Calculated properties

## AlB2-type scandium diboride, biaxial ε_∥ = -0.8%, (0001) plane
TM results
cell volume per atom: 9.8 Å³/atom
lab value: unstrained ScB2 (P6/mmm): volume = 10.08 Å³/atom (diffraction)

## CsCl2 (space group I4/mmm, no. 139)
PBEsol results
cell volume per atom: 37.6 Å³/atom